{"compound": "Ca4AsSbO", "space_group": "I4mm", "method": "SevenNet-0+D3(BJ) (machine-learned potential)", "volume [Å³/atom]": 24}
{"compound": "TaNb2VO8", "space_group": "P-1", "method": "CHGNet 0.3.0 (machine-learned potential)", "volume [Å³/atom]": 12}
{"compound": "Al4As3P", "space_group": "No. 215", "method": "PBEsol", "volume [Å³/atom]": 22}
{"compound": "AlN", "space_group": "No. 216", "method": "MS2", "volume [Å³/atom]": 10, "expt.": "AlN (P63mc): volume 10.43 Å³/atom (diffraction)"}